DFT results

formula & space group & system & functional & remark & result & observed \\
\hline
GaBCO & - & 2D slab & PBE & - & lowest zone-center optical phonon frequency (negative if imaginary) 117.6 cm-1 & - \\
wurtzite beryllium monosulfide & - & - & PBE & - & lowest zone-center optical phonon frequency (negative if imaginary) 162.1 cm-1; relative permittivity εr (electronic contribution, averaged over directions) 5.270; n_avg (long-wavelength limit, mean over directions) 2.296; signed birefringence (nε − nω) 0.026 & - \\
rhombohedral barium metatitanate & - & (0001)-plane biaxial strain: +3%, cell clamped out of plane & PBEsol & - & lowest zone-center optical phonon frequency (negative if imaginary) 136.6 cm-1; relative permittivity εr (electronic contribution, averaged over directions) 5.528; n_avg (long-wavelength limit, mean over directions) 2.351; signed birefringence (nε − nω) -0.174 & unstrained BaTiO3 (P4mm): refractive index 2.39 (single crystal, wavelength not explicitly stated), size of the birefringence 0.097 (single crystal, at 450 nm); unstrained BaTiO3 (tetragonal perovskite, P4mm): electronic permittivity 5.3 (single crystal, ellipsometry) \\
MgCd2SSe2 & Imm2, #44 & - & PBE & - & lowest zone-center optical phonon frequency (negative if imaginary) 44.70 cm-1 & - \\
ordered CdSe0.5Te0.5 & P3m1, #156 & - & PBE & - & lowest zone-center optical phonon frequency (negative if imaginary) 30.72 cm-1 & - \\
zinc-blende gallium monoarsenide & F-43m, #216 & -4.5% strain along the [111] axis, no transverse cell relaxation & PBE & - & lowest zone-center optical phonon frequency (negative if imaginary) 262.6 cm-1 & - \\
SnSiC2 & P3m1 & -2.25% biaxial strain in the (0001) plane, other dimensions held & PBEsol & - & lowest zone-center optical phonon frequency (negative if imaginary) 162.0 cm-1 & - \\
Cd2YNbO6 & Fm-3m, #225 & - & SevenNet-l3i5 (machine-learned potential) & - & lowest zone-center optical phonon frequency (negative if imaginary) -269.0 cm-1 & - \\
TiRuO4 & P-42_1m, #113 & +1% strain along the [001] axis, no transverse cell relaxation & PBE & - & lowest zone-center optical phonon frequency (negative if imaginary) 72.57 cm-1 & - \\
CuPt-ordered In0.5Ga0.5Sb & - & - & PBE & - & lowest zone-center optical phonon frequency (negative if imaginary) 36.23 cm-1 & - \\
3R-MoSSe & - & (0001)-plane biaxial strain: -3%, cell clamped out of plane & optB88-vdW & - & lowest zone-center optical phonon frequency (negative if imaginary) 202.5 cm-1 & - \\
Fe3Li3Se4 & Cm, #8 & - & PET-OMat-S (machine-learned potential) & not the ground state & lowest zone-center optical phonon frequency (negative if imaginary) 51.44 cm-1 & - \\
ordered Sn0.75Si0.25O2 & R-3, #148 & - & PBEsol & - & lowest zone-center optical phonon frequency (negative if imaginary) 90.16 cm-1; relative permittivity εr (electronic contribution, averaged over directions) 5.220; n_avg (long-wavelength limit, mean over directions) 2.285 & - \\
ZrSnS4 & Cmmm & - & PBE & - & lowest zone-center optical phonon frequency (negative if imaginary) -60.64 cm-1 & - \\
ordered W0.5Mo0.5S2 & P-6m2, #187 & +1% [0001] uniaxial strain & GFN1-xTB (tight binding) & doubtful: it relaxed to a cell whose proportions differ from the given one's by over 8% & lowest zone-center optical phonon frequency (negative if imaginary) 20.88 cm-1 & - \\
Al5P2As2Sb & I-4m2, #119 & - & GFN1-xTB (tight binding) & - & lowest zone-center optical phonon frequency (negative if imaginary) 10.53 cm-1 & - \\